Computed values

formula; symmetry; system; measured; method; remark; result
CoNi2; Immm, no. 71; (0 0 1) slab; -; r²SCAN; -; workfunction 4.5 eV
CsRb3V4F12; P63/mmc, no. 194; -; -; r²SCAN+U, with faces that a learned potential relaxed and DFT didn't; -; E_f (5 nm NP, from slabs relaxed by MLIP, not DFT) -2.951 eV/atom
Bi2Ni(TeO6)(SeO4)2; P-31c, no. 163; -; -; r²SCAN+rVV10; -; incompressibility 59 GPa
Y2Os3Ir; R-3m, no. 166; (10-11) slab; -; r²SCAN; -; specific surface energy 2.3 J m⁻²
LiCuSiS3; Cc, no. 9; -; -; r²SCAN+rVV10; -; volume 18 Å³ per atom
BaCuN; C2/c, no. 15; (0 0 1) slab; -; RPBE; -; DFT-RPBE adsorption energy E_ads of N 0.77 eV
LiBeSnPN4; I-4, no. 82; -; -; r²SCAN; -; total magnetic moment per atom 0.0 μB per atom
Al2CS; P-3m1; -; -; r²SCAN; -; formation energy -0.7 eV/atom
Cs2Ag2SnTe2S2; C2/c, no. 15; -; -; r²SCAN+rVV10; -; incompressibility 25 GPa
double hexagonal close-packed La; -; -; -; r²SCAN+rVV10; -; "degree of elongation of the equilibrium particle shape 1.01; ECS flatness 1; Wulff area fraction of the main facet family 41 %; area-averaged γ of the equilibrium crystal shape (ECS) 0.91 J m⁻²; energy of formation of a 5 nm nanocrystal 0.256 eV/atom; Wulff shape sphericity Ψ 0.96"
GaAlSb2; I-42d, no. 122; -; -; the study of doping limits (r²SCAN, against HSE06's band edges); -; "p-type Fermi-level pinning energy above the valence-band maximum -0.65 eV; n-type doping limit below the CBM 0.00 eV"
Ge3TeO9; P21/c; -; -; r²SCAN; -; "density ρ 4.06 g/cm³; atomization energy per atom 4.51 eV/atom"
kilchoanite (Ca3Si2O7); -; -; Ca3Si2O7 (P21/c): formation enthalpy -946.7 kcal/mol; r²SCAN; -; formation energy -3.3 eV/atom
Cu9Au2Ge; P4/mmm, no. 123; -; -; r²SCAN; -; "density ρ 11.21 g/cm³; decomposition energy (negative if stable) 16 meV atom⁻¹; atomization energy per atom 3.83 eV/atom; electronic density of states at the Fermi level N(EF) 0.30 per eV per atom"
Sr5CdIr4O18; C2, no. 5; -; -; r²SCAN; -; total magnetic moment per atom 0.0 μB per atom
InAl2Sb3; Cmc21, no. 36; -; -; HSE; -; theoretical band gap 1.2 eV
ZnSc2Ga2O7; P-6m2, no. 187; -; -; r²SCAN; -; volume 11 Å³ per atom
SrSn3Se4; Pm; -; -; r²SCAN+rVV10; -; formation energy -0.9 eV/atom
AgAlS2; R-3m, no. 166; -; AgAlS2 (P3m1): volume 18.14 Å³/atom (diffraction); r²SCAN+rVV10; -; volume 19 Å³ per atom
AlPH4Cl4; Pnma; -; -; r²SCAN+rVV10; -; total magnetic moment per atom 0.0 μB per atom
Bi2O2(SO4); C2/c, no. 15; -; -; r²SCAN+rVV10; -; incompressibility 110 GPa
Ba2IrAu2; Cmcm; -; -; r²SCAN; -; volume 29 Å³ per atom
Ba3SnMo4O16; C2, no. 5; -; -; r²SCAN; -; "STH binding energy 1.22 eV; position of the hole polaron level relative to the valence band edge 2.55 eV"
NbTe4; P4/mcc, no. 124; -; -; r²SCAN+rVV10; -; total magnetic moment per atom 0.0 μB per atom
ScZrCu2GeSi; I4mm; -; -; r²SCAN; -; formation energy -0.6 eV/atom
SbAsO3; Cc, no. 9; (0 0 1) slab; -; r²SCAN+rVV10; -; specific surface energy 0.1 J m⁻²
ThZr2; P6/mmm, no. 191; (11-21) slab; -; r²SCAN+rVV10; perhaps lowered by a distortion; specific surface energy 1.8 J m⁻²
BaSr2La3Te6; P-4m2, no. 115; -; -; GGA-PBEsol; -; "density ρ 5.95 g/cm³; decomposition energy (negative if stable) 44 meV atom⁻¹; electronic density of states at the Fermi level N(EF) 0.44 per eV per atom"
MnFeGa2; P4/mmm; -; -; r²SCAN; -; volume 13 Å³ per atom
V2O5; C2, no. 5; -; V2O5 (Pmmn): formation enthalpy -373 kcal/mol (298 K); HSE; -; formation energy -2.4 eV/atom
Sn2GeO6; P21/c; (10-2) surface; -; r²SCAN; -; specific surface energy 1.3 J m⁻²
Y5Ge3; P63/mcm, no. 193; (10-11) slab; -; r²SCAN; -; workfunction 3.1 eV